First-principles data

When HgSnS2 (space group P-6m2) is calculated with rev-vdW-DF2, the average volume per atom is 30.5 Å³ per atom.
When L11 PtPd ((0001)-plane biaxial strain: -3%) is calculated with EAM (force field), the average volume per atom is 14.4 Å³ per atom.
We ran DFT (LDA) on NiAs-type TiS and found that its average volume per atom is 13.9 Å³ per atom. Experiment gives it a volume of 15.18 Å³/atom (diffraction).
When Ni (space group P63/mmc) (initial space group P63/mmc) is calculated with DFT-PBEsol, the average volume per atom is 10.4 Å³ per atom. Experiment gives Ni (Fm-3m) a volume of 10.94 Å³/atom (293 K, diffraction).
We ran DFT-PBEsol on Cu2MnSn (space group Cmcm) ((100)-plane biaxial strain: -1.5%) and found that its average volume per atom is 14.0 Å³ per atom. In the lab, unstrained Cu2MnSn (Fm-3m) shows a volume of 14.72 Å³/atom (diffraction).
We ran MACE-MPA-0 (machine-learned potential) on In5GaN6 (space group Pmm2) and found that its average volume per atom is 15.4 Å³ per atom.
When Mg2Cd2HgS5 (space group R3m) is calculated with PET-MAD-S 1.6+D3(BJ) (machine-learned potential), the average volume per atom is 24.1 Å³ per atom.
We ran PET-OMat-S (machine-learned potential) on Ta2NbN3 (space group P-6) (-1.2% biaxial strain in the (0001) plane) and found that its average volume per atom is 11.4 Å³ per atom.
When TiWNi2Si4 (space group P2/m) is calculated with DFT-PBE, the average volume per atom is 13.4 Å³ per atom.
When Ti4Se3Te5 (space group P3m1) is calculated with rev-vdW-DF2, the average volume per atom is 25.3 Å³ per atom.
When Na2Bi2Se3S (space group Imm2) is calculated with DFT-PBE, the average volume per atom is 26.3 Å³ per atom.
We ran AM05 on Li4AsH (space group I41/a) (-0.75% uniaxial strain along [001]) and found that its average volume per atom is 14.9 Å³ per atom.
We ran DFT-PBEsol on CdZnO2 (space group P3m1) (-1% biaxial strain in the (0001) plane) and found that its average volume per atom is 13.8 Å³ per atom.
When Sc2InN3 (space group Immm) (-3.6% uniaxial deformation along [100]) is calculated with DFT-r2SCAN, the average volume per atom is 11.6 Å³ per atom.
We ran DFT-PBEsol on Cu2CoNi (space group Fm-3m) (P = 6 GPa) and found that its average volume per atom is 10.6 Å³ per atom.
We ran PBE+D3(BJ) on Ga2TeSe (space group P3m1) and found that its average volume per atom is 27.2 Å³ per atom.